{"formula": "tetragonal Ag3 Ni4", "sg": "I4/mmm", "xc": "DFT (PBEsol)", "net magnetization [μB per atom]": 0.29}
{"formula": "monoclinic C6H4S4", "sg": "P21/c", "case": "pressure: 4.5 GPa", "xc": "rVV10", "mean atomic volume [A^3/atom]": 11.5, "observed": "C6H4S4 (P21/c) at ambient pressure: volume 13.96 Å³/atom (150 K, diffraction)"}
{"formula": "Hf3S5Se", "sg": "Cm", "case": "+1.5% shear strain between [010] and [100]", "xc": "rev-vdW-DF2", "remark": "doubtful", "average electron effective mass [m₀]": 0.54}
{"formula": "ScAgLi2", "sg": "Fm-3m", "xc": "DFT (PBEsol)", "electronic density of states near the Fermi level (within about 0.2 eV) [states/eV per atom]": 1.314, "⟨v_F⟩ [10⁵ m/s]": 2.577, "stiffness matrix element C11 [GPa]": 34.58, "stiffness matrix element C12 [GPa]": 52.58, "stiffness matrix element C44 [GPa]": 15.45}
{"formula": "tetragonal Bi1 Cd2 P1 Rb2", "sg": "P4mm", "xc": "r2SCAN meta-GGA", "ΔE_f [eV per atom]": -0.40}
{"formula": "AgCu", "sg": "P4/mmm", "case": "+2% uniaxial strain along [100], other dimensions held", "xc": "r2SCAN meta-GGA", "remark": "doubtful", "⟨v_F⟩ [10⁵ m/s]": 12.36}
{"formula": "RbEuSe2", "sg": "R-3m", "xc": "SevenNet-0 (machine-learned potential)", "mean atomic volume [A^3/atom]": 33.3}
{"formula": "Ti4FeAu3", "sg": "P4/mmm", "xc": "v2-sregTM", "electronic density of states near the Fermi level (within about 0.2 eV) [states/eV per atom]": 1.113}
{"formula": "tetragonal Ni1 Os1 Sc2", "sg": "P4/mmm", "xc": "DFT (PBEsol)", "⟨v_F⟩ [10⁵ m/s]": 4.677, "G_Hill [GPa]": 69.32, "Hill Young's modulus E_H [GPa]": 179.2, "stiffness matrix element C11 [GPa]": 258.3, "stiffness matrix element C12 [GPa]": 95.24, "stiffness matrix element C13 [GPa]": 89.69}
{"formula": "tetragonal O1 Sr2 Te1", "sg": "P4/nmm", "case": "pressure: 6 GPa", "xc": "DFT (PBEsol)", "computed energy band gap [eV]": 1.57}
{"formula": "Au4Sn2BiSb", "sg": "F222", "xc": "PET-MAD-S 1.6 (machine-learned potential)", "remark": "doubtful: it relaxed to a cell whose proportions differ from the given one's by over 8%", "mean atomic volume [A^3/atom]": 23.8}
{"formula": "rhombohedral Cr1 La1 Se3", "sg": "R-3", "xc": "r2SCAN meta-GGA", "ΔE_f [eV per atom]": -1.49}
{"formula": "tetragonal Ge1 Rh4 Ti1 Zn2", "sg": "I4mm", "xc": "HSE06 hybrid DFT", "remark": "doubtful: it includes the strain energy of another functional's geometry", "ΔE_f [eV per atom]": -0.89}
{"formula": "cubic Ir7 Sn1", "sg": "Fm-3m", "case": "uniaxial strain ε = +2.4% along [110]", "xc": "HSE06 hybrid DFT", "computed energy band gap [eV]": 0.00}
{"formula": "trigonal S7 Sn4 Te1", "sg": "P3m1", "case": "+1.5% (0001) biaxial strain", "xc": "rVV10", "E(ε) − E(0) [meV atom⁻¹]": 3.816, "mean biaxial stress (tension positive) [GPa]": 1.591}
{"formula": "monoclinic N2 Ti1 Zr1", "sg": "C2", "case": "-4.5% (010) biaxial strain", "xc": "DFT (PBEsol)", "computed energy band gap [eV]": 0.00}
{"formula": "trigonal Hf3 Se7 Sn1 Te1", "sg": "P3m1", "case": "+1.6% (0001) biaxial strain", "xc": "r2SCAN+rVV10", "out-of-plane strain ε_⊥ for the (0001) orientation [%]": -0.918}
{"formula": "tetragonal Hf1 Rb4 S4", "sg": "I-42m", "xc": "DFT-LDA", "remark": "doubtful: it relaxed to a cell whose proportions differ from the given one's by over 8%", "computed minimum direct energy gap [eV]": 2.438}
{"formula": "cubic Cr1 Fe2 Mn1", "sg": "Fm-3m", "xc": "RPA@PBEsol", "remark": "doubtful: it includes the strain energy of another functional's geometry", "ΔE_f [eV per atom]": 0.12}
{"formula": "tetragonal Co4 Sc5 Si1", "sg": "P4/mmm", "xc": "DFT (PBEsol)", "ΔE_f [eV per atom]": -0.42}
{"formula": "cubic Co1 Cu4 Nb1", "sg": "F-43m", "xc": "HSE06 hybrid DFT", "mean atomic volume [A^3/atom]": 12.4}
{"formula": "triclinic As4 Cd1 Ge2 Mg1", "sg": "P1", "xc": "DFT (PBEsol)", "mean atomic volume [A^3/atom]": 24.8}
{"formula": "tetragonal Hg1 Se5 Sn4", "sg": "I4/mmm", "xc": "PET-OMat-S (machine-learned potential)", "stiffness matrix element C44 [GPa]": 8.42, "Voigt-Reuss-Hill Poisson ratio ν_VRH": 0.323, "polycrystalline P-wave velocity [km/s]": 3.245, "polycrystalline transverse sound velocity [km/s]": 1.661, "θ_D from elastic constants [K]": 184.1}
{"formula": "tetragonal Cl6 K1 Rb1 Sn1", "sg": "I-4", "xc": "DFT (PBEsol)", "mean atomic volume [A^3/atom]": 28.3}
{"formula": "rhombohedral Ba2 O8 Sr1 Ta2", "sg": "R-3m", "xc": "r2SCAN meta-GGA", "computed energy band gap [eV]": 5.02}
{"formula": "monoclinic Al3 Fe2 Ga1", "sg": "C2", "xc": "HSE06 hybrid DFT", "computed energy band gap [eV]": 0.68}
{"formula": "tetragonal Ca1 Co1 Mo1 O6 Sr1", "sg": "I-4", "xc": "r2SCAN meta-GGA", "mean atomic volume [A^3/atom]": 11.9}
{"formula": "tetragonal Lu2 Mn2 O3 Se2", "sg": "I4/mmm", "xc": "TM", "remark": "not the ground state", "electronic density of states near the Fermi level (within about 0.2 eV) [states/eV per atom]": 0.240, "degree of spin polarisation around E_F [%]": -31.08, "highest spin magnetic moment among all atomic sites [μB]": 3.330}
{"formula": "Ga7As6Sb", "sg": "R3m", "xc": "HSE06 hybrid DFT", "computed energy band gap [eV]": 0.46}
{"formula": "cubic Ca1 Na3 Te4 Y1", "sg": "P-43m", "xc": "DFT (PBEsol)", "D_calc [g/cm^3]": 3.492, "nearest-neighbor distance averaged over all atoms [Å]": 2.995, "unit-cell edge length a [Å]": 6.958, "average nearest-neighbor distance at the 5-coordinate Te site [Å]": 3.024}
{"formula": "tetragonal Co1 Mn14 Ru1", "sg": "P4/mmm", "xc": "vdW-DF2", "computed energy band gap [eV]": 0.00}
{"formula": "tetragonal Au2 Nb3", "sg": "I4/mmm", "case": "uniaxial strain ε = +1.5% along [001]", "xc": "DFT (PBEsol)", "mean atomic volume [A^3/atom]": 17.4, "observed": "unstrained Au2 Nb3 (I4/mmm): volume 17.34 Å³/atom (diffraction)"}